InAuB2C2 in P-3m1, trigonal by rVV10 -> volume 12.9 Å³/atom
Zr2MoWGe4Si4 in Pmc2_1, orthorhombic, 2/2 superlattice by PET-OMAD-S (machine-learned potential) -> shear modulus (Hill average) 90.13 GPa, Young's modulus (Hill average) 225.5 GPa, Poisson's ratio (Hill average) 0.251, longitudinal speed of sound in a polycrystal 5.908 km/s, transverse speed of sound in a polycrystal 3.407 km/s, elastic Debye temperature 452.5 K
HfVSiGe in Pmm2, orthorhombic by DFT-PBEsol -> theoretical band gap 0.00 eV
Co2Pt3Ni3 in Pmmm, orthorhombic by DFT-PBEsol -> volume 12.3 Å³/atom
HfFeNi in P-4m2, tetragonal, 2/2 superlattice by DFT-PBE -> formation energy -0.38 eV/atom
BN, two-dimensional (2D) nanosheet, bilayer, 0° twist, N atop N by r2SCAN+rVV10 -> ionization energy 5.88 eV
CsInCl3 in Fm-3m, cubic by HSEsol -> theoretical band gap 2.26 eV; vs measured: CsInCl3 (charge-ordered distorted double perovskite, I4/m): optical gap = 2.9 eV (300 K, optical absorbance in diamond anvil cell)
TaNbTiCN2 in P1, triclinic, 2/2 superlattice by DFT-PBEsol -> density of states within about 0.4 eV of the Fermi level 0.421 states/eV per atom
Bi2Se3, two-dimensional (2D) nanosheet, bilayer, 0° twist, Se atop Se by PBE+D4 -> electron affinity 5.01 eV
PbSnF2I2 in P4mm, tetragonal by SCAN -> mean electron effective mass 0.38 m_e
CdBr2, two-dimensional (2D) nanosheet, double layer, interlayer rotation 180°, Br over a subsurface Br site by PBE+D3 -> theoretical band gap 3.02 eV
Cd2ZnHgS2Se2 in R3m, rhombohedral, 1/1 superlattice by AM05 (remark: doubtful: the gap is so narrow that the bands may be inverted) -> mean electron effective mass 0.05 m_e
MoSTe, two-dimensional (2D) nanosheet, two stacked monolayers, same orientation, tellurium over hollow sites by r2SCAN+D3(BJ) (remark: doubtful) -> work function 5.99 eV
Pb2Sn2TeSSe2 in P4/mmm, tetragonal, 2/2 superlattice by DFT-PBEsol -> volume 28.0 Å³/atom
Zr2MoWN4 in P-6m2, hexagonal, 2/2 superlattice by DFT-PBE -> density 8.325 g/cm³, mean distance to the nearest neighbour 2.117 Å, lattice constant a 3.667 Å, lattice constant c 17.76 Å, mean distance from W to its 5 nearest neighbours 2.151 Å, mean distance from Mo to its 5 nearest neighbours 2.166 Å
SnPbCSi in Pmm2, orthorhombic, 3/3 superlattice by DFT-r2SCAN -> density of states within about 0.4 eV of the Fermi level 0.162 states/eV per atom